CsHg2TlTeSe3 [P1] | PET-MAD-S 1.6+D3(BJ) (machine-learned potential) | bulk modulus B$_{0}$ 15 GPa
Cs2NaAs [P63/mmc] | GGA-PBEsol (remark: doubtful: it relaxed to a cell whose proportions differ from the given one's by over 8%) | bulk modulus B$_{0}$ 12 GPa
AgBr$_{3}$Cl$_{3}$Cs$_{2}$Cu [Fmm2] | SevenNet-l3i5 (machine-learned potential) | bulk modulus B$_{0}$ 14 GPa
SSb$_{2}$Se$_{2}$ [Cm] | DFT-LDA | bulk modulus B$_{0}$ 49 GPa
Ta2IrRu5Si4 [I4/mmm] | MACE-MPA-0 (machine-learned potential) | bulk modulus B$_{0}$ 285 GPa
Co$_{2}$Ni$_{3}$ [I4/mmm] | r²SCAN | bulk modulus B$_{0}$ 222 GPa
Fe5Ag2Pt2Ni [Pmm2] | PET-OMat-S (machine-learned potential) | bulk modulus B$_{0}$ 137 GPa
Zr2PS2 [R-3m] | rVV10 | bulk modulus B$_{0}$ 53 GPa
Pd$_{8}$Ta [I4/mmm] | PET-MAD-S 1.6 (machine-learned potential) | bulk modulus B$_{0}$ 168 GPa
CGe$_{9}$ [R3m] | PET-OMAD-S (machine-learned potential) | bulk modulus B$_{0}$ 73 GPa
Cu2PtNiAl4 [P4/mmm] | HSE | bulk modulus B$_{0}$ 156 GPa
Ru2O5 [C2/m] | MACE-MPA-0 (machine-learned potential) | bulk modulus B$_{0}$ 89 GPa
Cu3AuInSb [R3m] | PET-MAD-S 1.6 (machine-learned potential) | bulk modulus B$_{0}$ 73 GPa
MnFe4Ni5 [P4/m] | MEAM (force field) | bulk modulus B$_{0}$ 175 GPa
Cd$_{5}$S$_{2}$SeTe$_{3}$Zn [Cm] | Stillinger-Weber (force field) | bulk modulus B$_{0}$ 52 GPa
K$_{2}$PdSe$_{2}$ [Cmc2$_{1}$] | r²SCAN | bulk modulus B$_{0}$ 31 GPa
LaYBi [I4/mmm] | GGA-PBEsol | bulk modulus B$_{0}$ 57 GPa
N$_{8}$SiSn$_{5}$ [R$\bar{3}$m] | GGA-PBEsol | bulk modulus B$_{0}$ 189 GPa
Ge$_{8}$NiPd$_{3}$ [C2] | PET-OMat-S (machine-learned potential) | bulk modulus B$_{0}$ 107 GPa
ClFRb [I4/mmm] | SevenNet-l3i5 (machine-learned potential) | bulk modulus B$_{0}$ 17 GPa
BeMgTe$_{4}$Zn$_{2}$ [P3m1] | MACE-MPA-0 (machine-learned potential) | bulk modulus B$_{0}$ 46 GPa
P$_{2}$Sb$_{2}$Ti [Amm2] | HSE | bulk modulus B$_{0}$ 81 GPa
O$_{6}$PdPtSe$_{2}$ [P$\bar{1}$] | rev-vdW-DF2 | bulk modulus B$_{0}$ 30 GPa
C$_{4}$Nb$_{3}$Ta$_{5}$ [Cm] | MACE-MPA-0 (machine-learned potential) | bulk modulus B$_{0}$ 271 GPa
Cd$_{2}$K$_{2}$SSe$_{2}$ [C2/m] | r²SCAN | bulk modulus B$_{0}$ 22 GPa
CuAg3Ge4P4S4 [R3m] | GGA-PBEsol | bulk modulus B$_{0}$ 76 GPa
Ge$_{2}$HfNi$_{4}$Si$_{2}$Zr$_{2}$ [Immm] | r²SCAN | bulk modulus B$_{0}$ 174 GPa
Na$_{2}$PS$_{4}$Tl [I$\bar{4}$2m] | PET-OMat-S (machine-learned potential) (remark: doubtful: the cell is unstable against strain in DFT) | bulk modulus B$_{0}$ 24 GPa
Cs$_{2}$PdSe$_{2}$ [Pbam] | MACE-MPA-0 (machine-learned potential) | bulk modulus B$_{0}$ 26 GPa
zircon-type LaO$_{4}$V | r²SCAN | bulk modulus B$_{0}$ 117 GPa [observed: LaO4V (I41/amd): bulk modulus 93 GPa (nanostructure, high-pressure XRD)]
La2PdAgGe2 [P-6m2] | GGA-PBEsol | bulk modulus B$_{0}$ 83 GPa
La₄Te₂SeS [P2/m, No. 10] | GGA-PBEsol | bulk modulus B$_{0}$ 70 GPa